TiTaCAl (space group R3m) / optB88-vdW / DOS near E_F (about ±0.2 eV) 0.328 states/eV per atom / average v_F 3.554 10⁵ m/s
MgCdTe2 (11-20) surface (space group R3m), 6.9 Å film / HSE06@PBE / valence band maximum below the vacuum level 5.92 eV
WPtNi (space group Imm2) / PBEsol / DOS near E_F (about ±0.2 eV) 0.582 states/eV per atom / average v_F 4.562 10⁵ m/s
CdGa2Se4 (space group P-42m) / PBEsol / mean atomic volume 25.3 Å³/atom; vs expt.: CdGa2Se4 (I-4): volume 25.28 Å³/atom (diffraction)
rutile HfO2 (001) surface (space group P42/mnm), 4.8 Å film / revTPSS (remark: doubtful: it includes the strain energy of another functional's geometry) / surface energy σ 2.39 J/m²
α-quartz GeO2 (0001) surface, 9.6 Å film / PBE0@PBE / valence band maximum below the vacuum level 10.05 eV
LiNiP, film with its surfaces parallel to the (100) planes, about 8 Å thick (on the ordered crystal's own axes) / PBEsol / DOS near E_F (about ±0.2 eV) 0.581 states/eV per atom
PbAl2HfO6 (space group P-3m1), (11-20) surface, 7.0 Å film / PBEsol / conduction band minimum below the vacuum level 2.99 eV
antifluorite Mg2Sn (111) surface, 7.8 Å film / r²SCAN / conduction band minimum below the vacuum level 2.84 eV
CsCaH3 (space group R-3m), neutral O interstitial defect, under -1% of biaxial strain in the (111) plane (on the ordered crystal's own axes), 45-atom cell, from the pure elements / PBE (remark: doubtful: it includes the strain energy of another functional's geometry) / E_form -3.54 eV
orthorhombic PtSi (space group Pnma) / r²SCAN (remark: doubtful: it includes the strain energy of another functional's geometry) / formation energy -0.69 eV/atom; vs expt.: formation enthalpy -120 kJ/mol (298.15 K)
Pb3GeSi3C5 (space group P3m1), neutral missing Si atom (site 3 of 3), 36-atom cell, from the pure elements / LDA (remark: doubtful: it includes the strain energy of another functional's geometry) / E_form 1.65 eV
TiGeO4 (space group Immm) / PBE (remark: doubtful: it includes the strain energy of another functional's geometry) / formation energy -2.19 eV/atom
GaAl2 (space group I4/mmm) / revPBE (remark: doubtful) / average v_F 11.74 10⁵ m/s
HfGeN2O (space group Cc) / PBE (remark: without LO-TO splitting) / highest Γ-point phonon frequency 855 cm^-1
stage-1 LiC6 (10-10) surface, 14.9 Å film / optB88-vdW (remark: doubtful: it includes the strain energy of another functional's geometry) / surface energy σ 3.92 J/m²
WMoSe2Te2 (space group Pm), 2D slab, 2 layers / PBE0@PBE (remark: doubtful) / valence band maximum below the vacuum level 5.39 eV
theta-Al2O3 (space group C2/m), (100) surface, 5.7 Å film / WC / valence band maximum below the vacuum level 7.14 eV
Ti2SeS (space group Imm2) / PBE / lattice parameter a 3.346 angstrom / b lattice parameter 6.626 angstrom / c 5.799 angstrom / volumetric mass density 5.341 g/cm3 / average nearest-neighbour interatomic distance 2.528 angstrom / smallest interatomic separation 2.524 angstrom
YIn3, film with its surfaces parallel to the (111) planes, about 10 Å thick / r2SCAN+rVV10 (remark: doubtful) / DOS near E_F (about ±0.2 eV) 0.431 states/eV per atom
Pb2TeSe (space group P4/mmm) / HSE06 / computed band gap E_g 0.72 eV; vs expt.: PbSe0.5Te0.5 (alloy, Fm-3m): band gap 0.3 eV (300 K, optical gap)
Ti2Ga (10-10) surface (space group P63/mmc), 15.5 Å film / PBEsol / DOS near E_F (about ±0.2 eV) 1.421 states/eV per atom
La3Y3Nb2O14 (space group C2) / PBE (remark: doubtful: it includes the strain energy of another functional's geometry) / alloy formation enthalpy from the Cmcm parent compounds La3NbO7 and Y3NbO7 4.448 meV/atom
Ge2BiSbTe5 (space group Cm), neutral missing Te atom (site 4 of 5), 36-atom cell, from the pure elements / LDA (remark: doubtful: it includes the strain energy of another functional's geometry) / E_form 1.63 eV